{"compound": "Ag1 Ni1 Sn2", "space_group": "P-3m1, #164", "method": "DFT-PBE", "electronic DOS in a window of about ±0.2 eV centered on the Fermi energy [states/eV per atom]": 0.447, "avg. Fermi velocity v_F [10⁵ m/s]": 7.527}
{"compound": "SnHf2SiO8", "space_group": "P-1", "method": "DFT-PBEsol", "average volume per atom [A^3/atom]": 11.2}
{"compound": "C1 Ge2 Si3", "space_group": "I-4m2, #119", "method": "DFT (LDA)", "length of lattice vector a [Å]": 3.590, "c-axis lattice parameter [Å]": 15.52}
{"compound": "(110) Al1 Co1 Cr2 surface", "space_group": "F-43m, #216", "system": "6.1 Å thin film", "method": "DFT-PBE", "remark": "doubtful", "vacuum work function [eV]": 4.69}
{"compound": "Cd2 Mg1 O4 Zn1", "space_group": "Amm2, #38", "method": "DFT-PBE", "orientationally averaged effective hole mass (harmonic average) [mₑ]": 0.305}
{"compound": "Hg4 S5 Zn1", "space_group": "R3m, #160", "method": "HSE06+D4", "computed smallest direct gap [eV]": 0.639}
{"compound": "cubic ZnIn2S4", "space_group": "Fd-3m", "system": "neutral Li interstitial, 28-atom cell, from the pure elements", "method": "MACE-MPA-0 (machine-learned potential)", "E_form [eV]": -0.91}
{"compound": "(001) tetragonal stannous fluoride surface", "system": "12.4 Å thin film", "method": "DFT-HSE06", "IP [eV]": 6.27}
{"compound": "L10 NiFe", "space_group": "P4/mmm, #123", "system": "neutral Ni on the Fe site, 32-atom host supercell", "method": "DFT-PBEsol", "mean radial displacement of the defect's first coordination shell (positive outward) [Å]": -0.009, "largest host-atom relaxation distance [Å]": 0.022}
{"compound": "WSeS (tungsten sulfoselenide)", "space_group": "C2/m, #12", "system": "neutral S on the Se site (site 1 of 2), 24-atom host supercell", "method": "PBE+D3(BJ)", "computed largest gap near E_F [eV]": 0.891, "computed energy gap between occupied and unoccupied states [eV]": 0.891, "measured": "WSeS (P3m1): optical gap = 1.84 eV (film, 1 layer, photoluminescence band centre)"}
{"compound": "TiAlAs", "space_group": "Fdd2", "system": "(010) surface, 4.4 Å film", "method": "revPBE", "computed band gap [eV]": 0.00}
{"compound": "WCo", "space_group": "P-6m2", "system": "(11-20) surface, 8.1 Å film", "method": "DFT-r2SCAN", "remark": "doubtful", "vacuum work function [eV]": 4.21}
{"compound": "(111) antifluorite potassium sulphide surface", "system": "17.2 Å thin film", "method": "PW91", "CBM depth below vacuum [eV]": 1.22}
{"compound": "Ag4 In1 La2 Mg1", "space_group": "P4/mmm, #123", "method": "DFT-PBE", "electronic DOS in a window of about ±0.4 eV centered on the Fermi energy [states/eV per atom]": 0.631, "LaAg2In–LaAg2Mg mixing energy (Fm-3m endmembers as reference) [meV per atom]": 3.219}
{"compound": "PtGe2 (platinum digermanide)", "space_group": "Pnnm, #58", "system": "neutral Pt vacancy, 24-atom host supercell", "method": "DFT-PBE", "electronic DOS in a window of about ±0.4 eV centered on the Fermi energy [states/eV per atom]": 0.386}
{"compound": "AgLiTcCl6", "space_group": "R3", "system": "Ni substituting for Li, 1 in 4", "method": "DFT-PBEsol", "average distance from the dopant site to its 6 nearest neighbors [Å]": 2.365}
{"compound": "Ge5 S7 Se3", "space_group": "P3m1, #156", "method": "PBE+D3(BJ)", "length of lattice vector a [Å]": 3.465, "c-axis lattice parameter [Å]": 29.19}
{"compound": "Pb5 S4 Se1", "space_group": "C2/m, #12", "system": "neutral interstitial Li atom, 30-atom simulation cell, with respect to the elemental phases", "method": "revTPSS", "remark": "doubtful: it includes the strain energy of another functional's geometry", "E_form [eV]": -0.16}
{"compound": "Fe (iron)", "space_group": "Im-3m, #229", "system": "(111) slab, 12.7 Å thin film", "method": "DFT (LDA)", "vacuum work function [eV]": 4.56, "measured": "work function = 4.81 eV ((111) face)"}
{"compound": "(0001) trigonal tellurium surface", "space_group": "P3121, #152", "system": "11.9 Å thin film", "method": "DFT-r2SCAN", "remark": "doubtful", "vacuum work function [eV]": 5.68, "measured": "Te (P3121): work function = 4.73 eV (approximate, photoelectric threshold)"}
{"compound": "HfAlN", "space_group": "Pmn21", "method": "DFT (LDA)", "electronic DOS in a window of about ±0.4 eV centered on the Fermi energy [states/eV per atom]": 0.254}
{"compound": "Ga1 In1 N6 Sc2 Y2", "space_group": "C2, #5", "method": "DFT (LDA)", "remark": "doubtful: it includes the strain energy of another functional's geometry", "YScInN3–YScGaN3 mixing energy (Imm2 endmembers as reference) [meV per atom]": 2.807}
{"compound": "CaCuP", "space_group": "P63/mmc", "method": "PET-MAD-S 1.6 (machine-learned potential)", "average volume per atom [A^3/atom]": 18.3}
{"compound": "(11-20) H1 P1 Sr2 surface", "space_group": "P3m1, #156", "system": "6.6 Å thin film", "method": "DFT-PBEsol", "film thickness t from the outermost nuclear positions [Å]": 4.408, "shortest interatomic distance [Å]": 2.425}
{"compound": "(100) As2 Fe1 Pd1 Se2 surface", "space_group": "P21, #4", "system": "17.5 Å thin film", "method": "DFT-PBE", "remark": "doubtful: it includes the strain energy of another functional's geometry", "surface energy γ [J m-2]": 0.83}
{"compound": "Ba1 P2 Zn2", "space_group": "I4/mmm, #139", "method": "DFT-PBEsol", "length of lattice vector a [Å]": 3.970, "c-axis lattice parameter [Å]": 13.02, "density [g/cm3]": 5.340, "average nearest-neighbor distance ⟨d_NN⟩ [Å]": 2.633, "shortest interatomic distance [Å]": 2.456, "measured": "a = 4.019, c = 13.228 Å (diffraction)"}
{"compound": "Al2 Ga2 Ge1 O8", "space_group": "C2/m, #12", "method": "DFT-r2SCAN", "shortest interatomic distance [Å]": 1.814}
{"compound": "As2 Ba1 Ni2", "space_group": "C2/m, #12", "method": "DFT-PBEsol", "average volume per atom [A^3/atom]": 19.4}
{"compound": "A15 Nb3Ga", "system": "Pb at the Ga position, 1 out of 8", "method": "DFT-PBEsol", "remark": "doubtful: it includes the strain energy of another functional's geometry", "substitutional energy [eV]": 1.14}
{"compound": "As4 S1 Se5", "system": "2D sheet", "method": "DFT-r2SCAN", "remark": "doubtful: it includes the strain energy of another functional's geometry", "alloy formation energy referenced to the corresponding As2S3 and As2Se3 sheets [meV per atom]": 4.751}
{"compound": "As1 In3 P2", "space_group": "I-4m2, #119", "system": "neutral As vacancy, 30-atom host supercell", "method": "optB88-vdW", "computed largest gap near E_F [eV]": 0.262, "computed energy gap between occupied and unoccupied states [eV]": 0.000}
{"compound": "GaBN2", "space_group": "P3m1", "system": "(11-20) surface, 5.7 Å film", "method": "r2SCAN+rVV10", "remark": "doubtful: it includes the strain energy of another functional's geometry", "surface energy γ [J m-2]": 0.46}